Relaxed structures from a DFT study of B on S's site in MoS2 (R3m)

They can include metastable forms and reference structures, such as a clean host or a free molecule. Learned potentials proposed many of the starting structures, and made any amorphous part.

A periodic cell (BMo16S31, net moment 1 μB), relaxed in DD-RSH-CAM with forces of up to 0.22 eV/Å left:
48
Lattice="6.3508 -3.6667 -6.1949 0 7.3333 -6.1949 6.3508 3.6667 6.1949" pbc="T T T"
S 4.775 6.382 -7.753
S 7.928 6.382 -7.754
S 4.775 0.949 -7.743
S 7.927 0.949 -7.744
S 3.191 3.667 -7.747
S 9.513 3.668 -7.748
B 6.349 3.729 -7.063
Mo 6.352 1.767 -6.176
Mo 4.682 4.608 -6.16
Mo 8.021 4.607 -6.161
S 6.352 -1.835 -4.708
S 4.741 0.882 -4.664
S 7.963 0.883 -4.665
S 6.352 3.666 -4.713
S 1.583 6.426 -4.701
S 11.121 6.426 -4.7
S 4.754 6.464 -4.667
S 7.95 6.463 -4.667
S 3.125 3.647 -4.642
S 9.578 3.648 -4.643
S 3.182 1.833 -1.576
S 6.352 1.832 -1.569
S 9.521 1.833 -1.576
S 4.761 4.594 -1.559
S 7.942 4.594 -1.559
S 6.352 7.329 -1.562
S 4.761 10.073 -1.564
S 7.942 10.073 -1.564
Mo 3.186 0.005 -0.038
Mo 6.352 0.001 -0.037
Mo 9.518 0.004 -0.038
Mo 4.763 2.746 -0.038
Mo 7.942 2.746 -0.038
Mo 1.6 2.751 -0.042
Mo 11.105 2.751 -0.042
Mo 3.182 5.504 -0.015
Mo 6.352 5.5 -0.024
Mo 9.523 5.503 -0.014
Mo 4.775 8.238 -0.02
Mo 7.929 8.239 -0.02
S 3.176 1.835 1.495
S 6.352 1.837 1.492
S 9.528 1.834 1.495
S 4.769 4.573 1.507
S 7.935 4.573 1.508
S 6.352 7.331 1.518
S 6.351 5.504 4.622
Mo 6.352 3.667 6.149

A periodic cell (BMo16S31, charge -1), relaxed in DD-RSH-CAM with forces of up to 0.10 eV/Å left:
48
Lattice="6.3508 -3.6667 -6.1949 0 7.3333 -6.1949 6.3508 3.6667 6.1949" pbc="T T T"
S 4.781 0.947 -7.755
S 7.92 0.947 -7.756
S 4.781 6.388 -7.754
S 7.921 6.389 -7.754
S 3.208 3.669 -7.75
S 9.494 3.67 -7.75
B 6.352 3.672 -7.113
Mo 6.352 1.777 -6.17
Mo 4.715 4.612 -6.165
Mo 7.989 4.612 -6.165
S 6.352 -1.834 -4.708
S 4.727 0.886 -4.67
S 7.976 0.886 -4.67
S 3.134 3.647 -4.666
S 9.569 3.647 -4.666
S 6.351 3.666 -4.687
S 1.585 6.42 -4.706
S 11.118 6.42 -4.705
S 4.758 6.465 -4.665
S 7.945 6.465 -4.665
S 3.18 1.833 -1.583
S 6.351 1.827 -1.581
S 9.522 1.833 -1.583
S 4.76 4.587 -1.578
S 7.942 4.586 -1.578
S 6.351 7.331 -1.578
Mo 3.185 0.007 -0.037
Mo 6.352 0.008 -0.032
Mo 9.518 0.007 -0.036
Mo 4.767 2.748 -0.049
Mo 7.937 2.748 -0.048
Mo 1.6 2.751 -0.041
Mo 11.103 2.751 -0.041
Mo 3.183 5.494 -0.032
Mo 6.352 5.497 -0.046
Mo 9.521 5.494 -0.032
Mo 4.769 8.237 -0.031
Mo 7.934 8.238 -0.032
S 3.181 1.837 1.491
S 6.351 1.843 1.493
S 9.522 1.837 1.492
S 4.772 4.575 1.494
S 7.931 4.575 1.494
S 6.352 7.325 1.498
S 4.756 2.743 4.625
S 7.945 2.743 4.625
S 6.351 5.509 4.62
Mo 6.352 3.668 6.147

A periodic cell (BMo16S31, charge -2, net moment 1 μB), relaxed in DD-RSH-CAM with forces of up to 0.12 eV/Å left:
48
Lattice="6.3508 -3.6667 -6.1949 0 7.3333 -6.1949 6.3508 3.6667 6.1949" pbc="T T T"
S 4.786 0.955 -7.753
S 7.916 0.955 -7.753
S 4.782 6.383 -7.751
S 7.919 6.383 -7.751
S 3.211 3.671 -7.742
S 9.491 3.671 -7.742
B 6.351 3.679 -7.28
Mo 6.351 1.839 -6.175
Mo 4.783 4.573 -6.183
Mo 7.922 4.574 -6.181
S 6.351 -1.833 -4.697
S 4.739 0.906 -4.671
S 7.964 0.907 -4.671
S 3.154 3.65 -4.677
S 9.55 3.65 -4.676
S 1.585 6.419 -4.697
S 4.767 6.443 -4.676
S 7.937 6.444 -4.676
S 11.118 6.419 -4.696
S 6.351 3.658 -4.605
S 3.175 1.836 -1.575
S 6.351 1.823 -1.584
S 9.526 1.836 -1.575
S 4.76 4.588 -1.577
S 7.941 4.587 -1.577
S 6.351 7.328 -1.576
Mo 3.179 0.003 -0.033
Mo 6.352 0.005 -0.029
Mo 9.525 0.003 -0.033
Mo 4.77 2.75 -0.046
Mo 7.933 2.75 -0.046
Mo 1.59 2.758 -0.035
Mo 11.114 2.758 -0.035
Mo 3.181 5.491 -0.029
Mo 6.352 5.494 -0.041
Mo 9.523 5.491 -0.029
Mo 4.778 8.24 -0.027
Mo 7.927 8.241 -0.028
S 3.18 1.838 1.491
S 6.352 1.841 1.502
S 9.523 1.839 1.491
S 4.771 4.575 1.498
S 7.932 4.574 1.498
S 6.352 7.319 1.508
S 4.756 2.745 4.63
S 7.946 2.745 4.629
S 6.351 5.511 4.625
Mo 6.352 3.667 6.155

A periodic cell (BMo16S31, charge +1, net moment 2 μB), relaxed in DD-RSH-CAM with forces of up to 0.10 eV/Å left:
48
Lattice="6.3508 -3.6667 -6.1949 0 7.3333 -6.1949 6.3508 3.6667 6.1949" pbc="T T T"
S 4.775 0.948 -7.741
S 7.929 0.947 -7.742
S 3.185 3.666 -7.742
S 9.518 3.666 -7.743
S 4.764 6.378 -7.746
S 7.939 6.378 -7.747
B 6.352 3.755 -7.002
Mo 6.353 1.749 -6.164
Mo 4.657 4.609 -6.145
Mo 8.048 4.607 -6.146
S 6.352 -1.827 -4.71
S 4.741 0.879 -4.659
S 7.964 0.879 -4.659
S 6.352 3.665 -4.737
S 1.579 6.43 -4.694
S 11.124 6.429 -4.694
S 4.748 6.472 -4.663
S 7.955 6.47 -4.662
S 3.111 3.642 -4.63
S 9.593 3.643 -4.63
S 3.18 1.828 -1.579
S 6.352 1.823 -1.572
S 9.523 1.828 -1.578
S 4.761 4.591 -1.557
S 7.942 4.591 -1.556
S 6.352 7.328 -1.551
S 4.767 10.072 -1.563
S 7.935 10.072 -1.563
Mo 3.173 0.004 -0.036
Mo 6.352 -0.011 -0.036
Mo 9.531 0.003 -0.035
Mo 1.603 2.748 -0.045
Mo 4.764 2.742 -0.042
Mo 7.941 2.742 -0.042
Mo 11.101 2.748 -0.044
Mo 3.181 5.502 -0.01
Mo 6.353 5.492 -0.025
Mo 9.523 5.503 -0.009
Mo 4.775 8.24 -0.012
Mo 7.929 8.239 -0.012
S 3.178 1.836 1.493
S 6.352 1.834 1.49
S 9.527 1.836 1.493
S 4.771 4.566 1.506
S 7.933 4.566 1.507
S 6.352 7.329 1.52
S 6.352 5.504 4.622
Mo 6.352 3.668 6.154
